First-principles data

At the r2SCAN+SOC level, F substituting for C in Nb4WCN4 (P3m1) (1 in 4) shows a D(E) averaged from about 0.4 eV below to about 0.4 eV above EF of 0.197 states/eV per atom.

At the SevenNet-0 (machine-learned potential) level, a neutral O-site vacancy (site 3 of 6) in orthorhombic ordered Hf0.25Zr0.75O2 (#38) (24-atom supercell, elemental reference states) shows a ΔEf of 6.11 eV.

At the rSCAN level, monoclinic HfO2 (#14) shows a calculated band gap of 4.56 eV. Experimentally, it has a band gap of 6.0 eV (monoclinic, approximate).

At the PBE0@PBE level, a 2D sheet of α-GeSe (#62) (3L) shows an ionization energy of 5.15 eV. When GeSe (orthorhombic layered, Pnma) is measured, the ionisation energy is 5.48 eV (XPS).